| Crystal | Space group | Case | Functional | Remark | Result | measured |
|---|---|---|---|---|---|---|
| K$_6$TaNbSe$_{16}$ | C2 | (001)-plane biaxial strain: +1% | HSE06@PBE | - | calculated bandgap energy 1.62 eV | - |
| cubic hafnium(IV) oxide | Fm-3m | - | DFT (LDA) | - | average volume per atom 10.4 Å3/atom | volume 11.15 Å³/atom (diffraction) |
| V2N | P-3m1 | on the lattice of Ta2N | PET-OMat-S (machine-learned potential) | without LO-TO splitting | maximum zone-center phonon frequency (no LO-TO splitting) 495 cm-1 | - |
| MoCo$_2$Al | Fm-3m | [001] axis strained uniaxially by +1.5% | DFT (LDA) | - | density 8.367 g/cm^3; average nearest-neighbor distance 2.495 Å; minimum first-shell coordination distance d$_{min}$ of Al 2.495 Å; longest Al bond length in the first coordination shell 2.495 Å; strain averaged over the two transverse directions -0.795 % | - |
| ordered Si$_{0.125}$Ge$_{0.875}$ | P3m1 | - | HSE03 | - | calculated minimum vertical band gap 0.564 eV | - |
| Hf$_2$Au | I4/mmm | - | PET-MAD-S 1.6 (machine-learned potential) | - | lowest optical-branch frequency at the BZ center (negative for an imaginary mode) 84.40 cm-1 | - |
| PdRuCo8 | P2/m | -3% biaxial strain in the (010) plane, other dimensions held | MACE-MPA-0 (machine-learned potential) | - | energy relative to the unstrained structure 34.17 meV atom⁻¹; average in-plane stress (σ$_{xx}$ + σ$_{yy}$)/2 (tensile > 0) -17.09 GPa | - |
| WC-type molybdenum mononitride | - | - | PBE+D2 | doubtful: it includes the strain energy of another functional's geometry | E − E(P63/mmc) 90.36 meV atom⁻¹ | - |
| Mg$_2$ScTa | Pmm2 | (001)-plane biaxial strain: +2.4% | DFT (LDA) | - | average volume per atom 19.9 Å3/atom | - |
| Ge$_2$SiN$_4$ | R3m | (11-20)-plane biaxial strain: +4.5% | GLLB-SC | - | electron effective mass m* 0.26 m₀ | - |
| La$_3$YO$_6$ | Cm | (001)-plane biaxial strain: +1% | DFT-PBEsol | - | longest Y bond length in the first coordination shell 2.786 Å; lattice strain perpendicular to the (001) planes -0.535 % | - |
| 3R-CuRhO$_2$ | - | - | DFT-PBEsol | without LO-TO splitting | maximum zone-center phonon frequency (no LO-TO splitting) 688 cm-1 | - |
| Ge4S3Se | C2/m | - | SevenNet-l3i5 (machine-learned potential) | - | average volume per atom 20.9 Å3/atom | - |
| ordered NiGe$_{0.5}$Si$_{0.5}$ | Pmm2 | [100] axis strained uniaxially by +2% | WC | - | calculated bandgap energy 0.00 eV | - |
| wolfram (W) | - | - | optB88-vdW | - | DOS within ~0.2 eV of E$_F$ 0.467 states/eV per atom; avg. Fermi velocity v$_F$ 8.075 10⁵ m/s; arithmetic mean of the Voigt and Reuss shear moduli 147.1 GPa; Hill-averaged Young's modulus 379.7 GPa; elastic modulus C$_{11}$ 511.4 GPa; elastic modulus C$_{12}$ 198.6 GPa | shear modulus 161 GPa (bcc), Young's modulus 400 GPa (bulk), C11 501 GPa (cubic, single crystal, 293 K), C12 205 GPa (bcc) |
| sodium monosulfide (Na$_2$S) | P4$_2$/mnm | - | r²SCAN+D3(BJ) | - | electron effective mass m* 0.33 m₀ | - |
| InGaAlAs$_3$ | Imm2 | - | DFT-PBE | - | ΔH$_f$ -0.34 eV per atom | - |
| CdSb$_4$Te$_7$ | P-3m1 | - | PBE+rVV10L | doubtful: it includes the strain energy of another functional's geometry | ΔH$_f$ -0.15 eV per atom | - |
| GeHf$_5$N$_8$ | R-3m | - | PET-OMat-S (machine-learned potential) | without LO-TO splitting | maximum zone-center phonon frequency (no LO-TO splitting) 808 cm-1 | - |
| beta-Li3N | P63/mmc | +1.5% biaxial strain in the (10-10) plane | MACE-MPA-0 (machine-learned potential) | - | energy relative to the unstrained structure 1.750 meV atom⁻¹; average in-plane stress (σ$_{xx}$ + σ$_{yy}$)/2 (tensile > 0) 2.050 GPa | - |
| copper(I) chromite (CuCrO$_2$) | C2/m | +1% (001) biaxial strain, out-of-plane dimension fixed | hybrid DFT (HSE06) | - | magnetization M 0.00 μB per atom | - |
| Mg$_2$TaSb$_3$O$_{12}$ | Cmm2 | - | HSE06@PBE | - | calculated bandgap energy 3.82 eV | - |
| Ni4GeSi3 | Pm | +1.5% uniaxial strain along [001], other dimensions held | r²SCAN+rVV10 | - | DOS within ~0.2 eV of E$_F$ 0.264 states/eV per atom | - |
| HfRhGe | P-62m | (10-10)-plane biaxial strain: +1.5% | DFT (r2SCAN) | - | average volume per atom 16.5 Å3/atom | - |